InGaS2 in P21/m by HSE06 -> cell volume per atom 29.1 Å^3/atom
titanium digermanide in P6222, No. 180 by r2SCAN+SOC -> cell volume per atom 15.8 Å^3/atom [measured: TiGe2 (Fddd): volume 15.97 Å³/atom (diffraction)]